{"compound": "Mn2Cu3Ni3", "space_group": "P-4m2", "method": "PBE", "net moment [μB per atom]": 1.15}
{"compound": "NbKO3", "space_group": "Pm-3m, no. 221", "method": "PBE", "energy of formation [eV per atom]": -2.55, "observed": "NbKO3 (orthorhombic perovskite, Amm2): formation enthalpy -1336 kJ/mol (powder, 298 K, oxide melt solution calorimetry with thermochemical cycle)"}
{"compound": "TiGeO4", "space_group": "Cmmm, no. 65", "system": "(100) in-plane biaxial strain of -2%", "method": "PBE", "volume [Å³ per atom]": 9.9}
{"compound": "LiOH", "space_group": "R3m", "system": "-4.5% uniaxial strain along [0001], other dimensions held", "method": "SevenNet-l3i5 (machine-learned potential)", "energy relative to the unstrained cell [meV/atom]": 4.588, "uniaxial stress, positive in tension [GPa]": -3.934}
{"compound": "ZrNbSi2O8", "space_group": "Amm2, no. 38", "system": "under 1.5 GPa", "method": "PBE", "calculated band gap [eV]": 0.00}
{"compound": "SnHfS4", "system": "2D slab", "method": "optB88-vdW", "ionization potential [eV]": 6.93}
{"compound": "AlVO3", "space_group": "R32, no. 155", "system": "+1% [11-20] uniaxial strain", "method": "PBEsol", "lattice constant a [Å]": 4.917, "lattice constant c [Å]": 13.16, "density [g/cm³]": 4.522, "mean distance to the nearest neighbour [Å]": 1.915, "shortest distance from V to its first shell of neighbours [Å]": 1.955, "longest distance from V to its first shell of neighbours [Å]": 2.066}
{"compound": "Hf3CN2", "space_group": "P2/m", "method": "PET-OMAD-S (machine-learned potential)", "energy of formation [eV per atom]": -1.69}
{"compound": "Ti2LaKO6", "space_group": "Amm2, no. 38", "system": "fixed KLaZr2O6 cell", "method": "PBE", "mean distance to the nearest neighbour [Å]": 2.041, "mean distance from the Ti site to its 6 nearest neighbours [Å]": 2.113}
{"compound": "WMoCo6", "space_group": "P-6m2", "method": "SevenNet-0 (machine-learned potential)", "shear modulus (Hill average) [GPa]": 73.42, "Young's modulus (Hill average) [GPa]": 201.9, "elastic constant C11 [GPa]": 385.0, "elastic constant C12 [GPa]": 245.1, "elastic constant C13 [GPa]": 196.6, "elastic constant C33 [GPa]": 380.4}
{"compound": "Ti2NbHfSi4", "space_group": "Pmmm, no. 47", "method": "PET-OMat-S (machine-learned potential)", "energy of formation [eV per atom]": -0.46}
{"compound": "Nb2TaZr2N5", "space_group": "Imm2, no. 44", "system": "+1% [100] uniaxial strain", "method": "PBE", "density of states within about 0.2 eV of the Fermi level [states/eV per atom]": 0.399, "uniaxial stress, positive in tension [GPa]": 3.048}
{"compound": "Ti3NbSi2Ge2", "space_group": "Pm, no. 6", "system": "(001) in-plane biaxial strain of -1.5%", "method": "PET-MAD-S 1.6 (machine-learned potential)", "volume [Å³ per atom]": 15.4}
{"compound": "PbCa", "space_group": "P4/mmm, no. 123", "method": "RPBE", "density of states within about 0.4 eV of the Fermi level [states/eV per atom]": 0.411}
{"compound": "CrCo3", "space_group": "R-3m", "method": "vdW-DF", "net moment [μB per atom]": 0.86}
{"compound": "beta-tridymite SiO2", "system": "-2% [1-100] uniaxial strain", "method": "Tersoff (force field)", "energy relative to the unstrained cell [meV/atom]": 1.740, "uniaxial stress, positive in tension [GPa]": -1.570}